Simulation summary

1. ordered InP<sub>0.25</sub>Sb<sub>0.75</sub> [P-4m2, #115], in the In<sub>4</sub>AsSb<sub>3</sub> lattice: DFT (PBEsol) average nearest-neighbor distance 2.757 Å, average distance from the P site to its 4 nearest neighbors 2.649 Å
2. BaPbSn<sub>2</sub>O<sub>6</sub> (barium lead tin oxide) [Amm2, #38], -1.6% biaxial strain parallel to (001): HSE06@PBE computed E<sub>gap</sub> 2.49 eV
3. ordered AlSe<sub>0.5</sub>S<sub>0.5</sub> [Pmn2<sub>1</sub>, #31], +1% [001] uniaxial strain, lateral dimensions fixed: HSE06@PBE computed min. direct gap 2.463 eV
4. Al<sub>2</sub>CS [P3m1, #156], -0.8% biaxial strain parallel to (11-20): SCAN m<sub>h</sub>* (harmonic average over directions) 0.541 mₑ
5. HfSiC2 [P3m1]: AM05 computed E<sub>gap</sub> 1.05 eV
6. WZr3Te8 [Imm2]: rev-vdW-DF2 formation energy from the elements -0.55 eV atom⁻¹
7. TiTa<sub>2</sub>CN<sub>2</sub> [P-6m2, #187]: DFT (PBEsol) volume 10.5 A^3/atom
8. LaMnFe intermetallic [Imma, #74]: LDA (VWN) net magnetic moment μ 1.28 μ_B/atom
9. AuNiPdSn intermetallic [P3m1, #156], +2.4% biaxial strain parallel to (11-20): DFT (r2SCAN) near-Fermi-level density of states (DOS, window half-width ≈ 0.2 eV) 0.463 states/eV per atom, mean Fermi velocity ⟨v<sub>F</sub>⟩ 5.090 10⁵ m/s
10. SnSiGe2 [P-4m2], -1% biaxial strain in the (001) plane: PBE0 computed E<sub>gap</sub> 1.17 eV
11. Mg<sub>2</sub>GaAl<sub>3</sub>O<sub>8</sub> (magnesium gallium aluminum oxide) [Cm, #8], uniaxially strained by -1.2% along [010]: DFT (PBEsol) longest O bond length in the first coordination shell 2.073 Å, mean strain normal to the load axis 0.455 %
12. 24R-SiC [R3m]: MACE-MPA-0 (machine-learned potential) volume 10.6 A^3/atom [experiment: volume = 10.37 Å³/atom (24-layer polytype, diffraction)]
13. NbMoS<sub>4</sub> (niobium molybdenum sulfide) [P-6m2, #187], +3% biaxial strain parallel to (0001): GFN1-xTB (tight binding) (remark: without LO-TO splitting) top zone-centre optical mode 381 cm⁻¹
14. ordered W<sub>0.25</sub>Mo<sub>0.75</sub>S<sub>2</sub> [P-6m2, #187], -1% biaxial strain parallel to (0001): GFN1-xTB (tight binding) (remark: doubtful: it relaxed to a cell whose proportions differ from the given one's by over 8%) m<sub>h</sub>* (harmonic average over directions) 0.898 mₑ, E<sub>strained</sub> − E<sub>unstrained</sub> 2.263 meV atom⁻¹, half-trace of the in-plane stress tensor (compression negative) -2.098 GPa
15. LiZnC12 [P6/mmm], -0.8% biaxial strain in the (11-20) plane: MACE-MPA-0 (machine-learned potential) (remark: doubtful: it relaxed to a cell whose proportions differ from the given one's by over 8%) E<sub>strained</sub> − E<sub>unstrained</sub> 1.627 meV atom⁻¹, half-trace of the in-plane stress tensor (compression negative) -2.736 GPa
16. Cd3Pr [R-3m], -1% biaxial strain in the (0001) plane: DFT (PBE) maximum spin magnetic moment on a single atom 2.161 μ_B
17. Sb<sub>2</sub>Te<sub>3</sub> [R-3m, #166], -1.5% biaxial strain parallel to (0001): DFT (LDA) E<sub>strained</sub> − E<sub>unstrained</sub> 3.429 meV atom⁻¹, half-trace of the in-plane stress tensor (compression negative) -1.178 GPa
18. BaMgF<sub>2</sub>I<sub>2</sub> [Cm, #8]: RPBE computed min. direct gap 2.845 eV
19. rock-salt LiCl: WC (remark: doubtful) m<sub>h</sub>* (harmonic average over directions) 1.109 mₑ
20. ordered FeGe<sub>0.25</sub>Si<sub>0.75</sub> [R3, #146], +1% biaxial strain parallel to (0001): MACE-MPA-0 (machine-learned potential) E<sub>strained</sub> − E<sub>unstrained</sub> 2.582 meV atom⁻¹, half-trace of the in-plane stress tensor (compression negative) 3.592 GPa
21. LaCuOSe [P4/nmm, #129]: DFT (LDA) computed E<sub>gap</sub> 1.38 eV [experiment: band gap = 2.8 eV (direct)]
22. ordered Ga<sub>0.5</sub>Al<sub>0.5</sub>P [R3m, #160], -3.6% biaxial strain parallel to (0001): DFT (PBEsol) length of lattice vector a 3.718 Å, unit-cell parameter c 38.52 Å, density 3.428 g/cc, average nearest-neighbor distance 2.312 Å, shortest Ga nearest-neighbour distance 2.306 Å, longest Ga bond length in the first coordination shell 2.346 Å
23. Mo<sub>4</sub>S<sub>4</sub>Se<sub>3</sub>Te [P3m1, #156], +2.25% biaxial (0001) strain at constant perpendicular cell length: PBE+D3(BJ) E<sub>strained</sub> − E<sub>unstrained</sub> 13.14 meV atom⁻¹, half-trace of the in-plane stress tensor (compression negative) 4.953 GPa
24. Rh2O3(II)-type In<sub>2</sub>O<sub>3</sub>: DFT (PBE) length of lattice vector a 8.086 Å, lattice parameter b 5.593 Å, unit-cell parameter c 5.685 Å, density 7.172 g/cc, average nearest-neighbor distance 2.171 Å [experiment: a = 7.929, b = 5.482, c = 5.59 Å (powder, on the paper's own axes); In2O3 (cubic Tl2O3 type, Ia-3): density = 7.14 g/cm³]
25. MgNi<sub>4</sub>S<sub>6</sub> (magnesium nickel sulfide) [R-3, #148]: WC computed E<sub>gap</sub> 0.00 eV
26. Sr<sub>2</sub>FeNbO<sub>6</sub> (strontium iron niobium oxide) [P4/mmm, #123]: DFT (PBEsol) (remark: doubtful: it includes the strain energy of another functional's geometry) formation energy from the elements -2.63 eV atom⁻¹
27. PtSi (platinum silicide) [Pm-3m, #221]: DFT (r2SCAN) compression modulus 203 GPa
28. ordered Hf<sub>0.5</sub>Zr<sub>0.5</sub>N [P-6m2, #187], uniaxially strained by -0.8% along [1-100]: PET-OMat-S (machine-learned potential) volume 11.9 A^3/atom
29. ordered HgS<sub>0.5</sub>Te<sub>0.5</sub> [R3m, #160], in the Cd<sub>2</sub>STe lattice: DFT (PBEsol) near-Fermi-level density of states (DOS, window half-width ≈ 0.2 eV) 0.083 states/eV per atom, VRH shear modulus G 12.13 GPa, isotropic Young's modulus in the Voigt–Reuss–Hill (VRH) scheme 33.83 GPa, elastic stiffness c11 74.45 GPa, elastic stiffness c12 42.75 GPa, elastic stiffness c13 40.67 GPa
30. W4Mo3 [Fmmm], +1% biaxial strain in the (001) plane, other dimensions held: DFT (PBEsol) average nearest-neighbor distance 2.728 Å, shortest Mo nearest-neighbour distance 2.726 Å, longest Mo bond length in the first coordination shell 2.755 Å
31. PdNiS<sub>2</sub> (palladium nickel sulfide) [Pmm2, #25], in the PdPtS<sub>2</sub> lattice: DFT (PBEsol) (remark: doubtful) near-Fermi-level density of states (DOS, window half-width ≈ 0.2 eV) 0.368 states/eV per atom
32. ordered MoS<sub>1.5</sub>Te<sub>0.5</sub> [Imm2, #44], under 6 GPa pressure: PBE+D3(BJ) (remark: doubtful: the gap is so narrow that the bands may be inverted) m<sub>h</sub>* (harmonic average over directions) 2.654 mₑ